DFT results

At the WC level, the (010) surface of Sn5GeSe6 (C2/m) (12.5 Å film) shows a CBM depth below vacuum of 3.76 eV.

At the HSE06 level, Cu substituting for Pd in CaMg8Pd4 (C2/m) (1 in 8) shows a N(E) within ~0.4 eV of EF of 0.363 states/eV per atom.

According to optB88-vdW, the tetragonal ZrPt7Si2 (100) surface (I4/mmm) (7.9 Å film) has an E_vac − EF of 5.24 eV.

According to r2SCAN, the (11-20) surface of InAsF6 (R-3) (11.4 Å film) has a CBM depth below vacuum of 3.78 eV.

At the BLYP+D3 level, the rhombohedral Na3LuCl6 (10-10) surface (R-3) (8.1 Å film) shows a CBM depth below vacuum of 1.83 eV.

At the r2SCAN level, Al replacing Fe (8-fold site) in hexagonal Fe5Ge3 (P6_3/mcm) (1 in 20) shows a N(E) within ~0.4 eV of EF of 0.592 states/eV per atom, a near-EF spin polarization of -41.99 %, a net magnetic moment of the simulation cell (spin only) of 45.27 μB and a largest single-site spin moment (m_max) of 2.849 μB.

At the HSE06 level, AgBiTe2 (R-3m) shows a N(E) within ~0.4 eV of EF of 0.075 states/eV per atom.

At the PBEsol level, the tetragonal CoAu8 (100) surface (I4/mmm) (4.3 Å film) (remark: not the ground state; doubtful) shows a N(E) within ~0.2 eV of EF of 0.670 states/eV per atom, a near-EF spin polarization of -48.00 % and a largest single-site spin moment (m_max) of 1.993 μB.

At the PBEsol level, orthorhombic Au5Ag2Al (Pbam) shows a N(E) within ~0.4 eV of EF of 0.256 states/eV per atom.

At the r2SCAN level, the tetragonal TiRhPtZn (100) surface (I-4m2) (6.0 Å film) shows a specific surface energy of 2.32 J/m^2.

At the HSE06 level, Mg replacing In (12-fold site) in rhombohedral NiIn4 (R-3m) (1 in 28) shows a N(E) within ~0.4 eV of EF of 0.359 states/eV per atom.

According to rVV10, a 2D sheet of trigonal MnSbTe (P3m1) (2 layers) (remark: doubtful) has an E_vac − EF of 4.89 eV.

According to HSE06, Te replacing S (next to 2 Hf) in orthorhombic Sr2HfS4 (Pbam) (1 in 16) has a calculated widest DOS gap near the Fermi level EF of 2.226 eV and a calculated highest occupied to lowest unoccupied eigenvalue gap of 2.226 eV.

At the WC level, vanadium replacing La in hexagonal La2O3 (P-3m1) (1 in 18) (remark: doubtful: it includes the strain energy of another functional's geometry) shows a substitution energy E_sub of 4.18 eV.

At the r2SCAN level, the beta-PtO2 (110) surface (Pnnm) (6.4 Å film) shows a CBM depth below vacuum of 6.78 eV.

According to HSE06, the tetragonal MnGaGe (001) surface (I4/mmm) (23.0 Å film) (remark: doubtful: it includes the strain energy of another functional's geometry) has a specific surface energy of 0.62 J/m^2.

At the r2SCAN level, Mn replacing vanadium (site 3 of 3) in rhombohedral Ti4V3C3N4 (R3m) (11.1% Mn) (remark: doubtful) shows a cell parameter a of 3.001 Å, a length of lattice vector c of 51.15 Å, a mean distance between the dopant and its 6 nearest neighbours of 2.094 Å and an atomic volume change ΔΩ/Ω0 of 1.722 %.

At the HISS level, the scheelite-type CaMoO4 (101) surface (I4_1/a) (14.2 Å film) (remark: doubtful: it includes the strain energy of another functional's geometry) shows a specific surface energy of 0.59 J/m^2.

According to HSE06, Ir substituting for Hf in AlB2-type HfB2 (P6/mmm) (1 in 8) (remark: doubtful: it includes the strain energy of another functional's geometry) has a substitution energy E_sub of 5.36 eV.

At the r²SCAN+SOC level, Y replacing Rh in A15 Cr3Rh (25% Y) shows a N(E) within ~0.4 eV of EF of 1.129 states/eV per atom.

According to HSE06, the tetragonal Ca2Mg5Y (100) surface (I4/mmm) (8.0 Å film) (remark: doubtful) has a N(E) within ~0.2 eV of EF of 0.576 states/eV per atom.

According to HSE06, Zr replacing Ta (site 1 of 2) in monoclinic Ta2MoAlN2 (P2_1/m) (1 in 8) has a substitution energy E_sub of -1.47 eV.

At the PBEsol+U level, monoclinic AmI2 (P2_1/c) shows a net magnetization of 2.33 Bohr magnetons per atom.

At the rev-vdW-DF2 level, trigonal ZrVS2Se2 (P-3m1) shows a N(E) within ~0.4 eV of EF of 0.446 states/eV per atom, a near-EF spin polarization of 51.31 % and a largest single-site spin moment (m_max) of 1.098 μB.

At the PBEsol level, As substituting for Sn (next to 1 Bi and 5 Sb) in Sn5BiSb4 (Fmmm) (1 in 15) shows a N(E) within ~0.4 eV of EF of 0.496 states/eV per atom.

At the PBEsol level, the (010) surface of Ta11W (Cmmm) (13.9 Å film) shows a calculated band gap Eg of 0.00 eV.

At the PBEsol level, rhombohedral Na3SmBr6 (R-3) shows a cell parameter a of 7.377 Å, a length of lattice vector c of 20.22 Å, a calculated density of 3.653 g/cc, a mean distance to the closest neighbouring atom of 2.868 Å and a shortest nearest-neighbor distance of 2.843 Å. Experimentally, it has a = 7.408, c = 19.989 Å (single crystal, single-crystal XRD).

At the r2SCAN level, S replacing Te (site 3 of 3) in monoclinic Ag2SnTe3 (Cc) (1 in 18) shows a calculated highest occupied to lowest unoccupied eigenvalue gap of 0.110 eV.

At the r²SCAN+D3(BJ) level, a 2D sheet of monoclinic UB2O6 (C2) (3 layers) shows a calculated band gap Eg of 2.71 eV.

According to HSE06, the MnP-type ZrTe (110) surface (5.0 Å film) has an E_vac − EF of 3.89 eV.

According to PBEsol, neutral As on the In site in orthorhombic In2GaBAs4 (Pmm2) (32-atom cell, from the pure elements) has a formation energy E_f of 1.38 eV.

At the r2SCAN level, Sn replacing N in rhombohedral Ag3NO3Se (R3c) (1 in 4) shows a cell parameter a of 8.562 Å, a length of lattice vector c of 11.91 Å, a mean nearest-neighbor distance dNN of the dopant site of 2.626 Å and an atomic volume change ΔΩ/Ω0 of 5.576 %.